Computed values

With AM05, we obtain for LaFe4Al8 (I4/mmm) a magnetization M of 0.44 μB per atom.
With mBEEF, we obtain for FeMnSe3 (P2_1/m) a magnetization M of 1.00 μB per atom.
With PBEsol, we obtain for Ba2UMnS6 (Fm-3m) (+1.5% uniaxial strain along [110]) a magnetization M of 0.50 μB per atom.
With r2SCAN, we obtain for FeRh4ZnCd2 (P4/mmm) (on the lattice of FeRh4ZnIn2) a magnetization M of 0.61 μB per atom.
With PBEsol, we obtain for Zn5MnPt6 (Immm) (remark: not the ground state) a magnetization M of 0.35 μB per atom.
Calculations on Ta2Cr3Fe (R-3m) with PBEsol yield a magnetization M of 0.26 μB per atom.
Calculations on CrPd5As (P4/mmm) with PBEsol (remark: not the ground state) yield a magnetization M of 0.48 μB per atom.
With v2-sregTM, we obtain for Cr4Ge2CN (P-3m1) (spins alternating (11-20) planes) a magnetization M of 0.00 μB per atom.
Calculations on alpha-nickel molybdate (C2/m) (+0.8% biaxial strain in the (100) plane) with HSE06 yield a magnetization M of 0.33 μB per atom.
With HSE06, we obtain for CrRu5Si4 (P4/mmm) (remark: not the ground state) a magnetization M of 0.27 μB per atom.
Calculations on MnGeSe3 (Cmcm) with r2SCAN yield a magnetization M of 0.68 μB per atom.
As measured, unstrained Fe0.25Co0.25Ni0.25Pt0.25 (alloy, Fm-3m) has a saturation moment per atom of 1.456 μB (50 K, isothermal magnetization curve). With PBEsol, we obtain for FeCoPtNi (Pmmm) (+0.5% biaxial strain in the (001) plane) a magnetization M of 1.39 μB per atom.
Calculations on CoNi12Ag3 (P4/mmm) with r2SCAN yield a magnetization M of 0.60 μB per atom.
With LDA, we obtain for CrPtAl (P6_3/mmc) (remark: not the ground state) a magnetization M of 1.03 μB per atom.
With PBEsol, we obtain for MgNi2O4 (I41/a) (spins alternating (001) planes) a magnetization M of 0.00 μB per atom.
With HSE06, we obtain for Ni8N (Fm-3m) (+0.5% uniaxial strain along [001]) a magnetization M of 0.58 μB per atom.
Calculations on MnOs4Co2Pd (I4/mmm) with HSE06 (remark: doubtful: the cell isn't fully relaxed) yield a magnetization M of 1.03 μB per atom.
Measurements on LaFeO3 (orthorhombic perovskite, Pnma) find a saturation moment per atom of 0.0088 μB (single crystal, in a saturating field, weak ferromagnetic moment of canted antiferromagnet). Calculations on lanthanum ferrite (R-3c) (spins parallel) with PBEsol+SOC yield a magnetization M of 0.58 μB per atom.
Calculations on NbCo2Pb (Fm-3m) with SCAN yield a magnetization M of 0.75 μB per atom.
Calculations on ordered PuSe0.25S0.75 (Pm-3m) (+1.6% biaxial strain in the (001) plane) with PBEsol+SOC yield a magnetization M of 2.50 μB per atom.
With PBEsol, we obtain for RuCo8 (I4/mmm) a magnetization M of 1.51 μB per atom.
With v2-sregTM, we obtain for ordered MnAl0.5In0.5 (P4/mmm) a magnetization M of 1.36 μB per atom.
Calculations on copper manganite (Fd-3m) (spins parallel) with LDA yield a magnetization M of 0.71 μB per atom.
With MS-PBEl, we obtain for LaNiNb2O7Cl (P4/mmm) (remark: doubtful: the run may have ended in a false, metastable or unconverged electronic or spin state) a magnetization M of 0.00 μB per atom.